We ran r2SCAN+D4 on tetragonal LaAgSb2 (P4/nmm) and found that its volume per atom is 26.5 A^3/atom. In the lab, CrS (P63/mmc) shows a volume of 14.81 Å³/atom (diffraction). We ran AM05 on monoclinic chromium monosulfide (C2/c) and found that its volume per atom is 12.7 A^3/atom.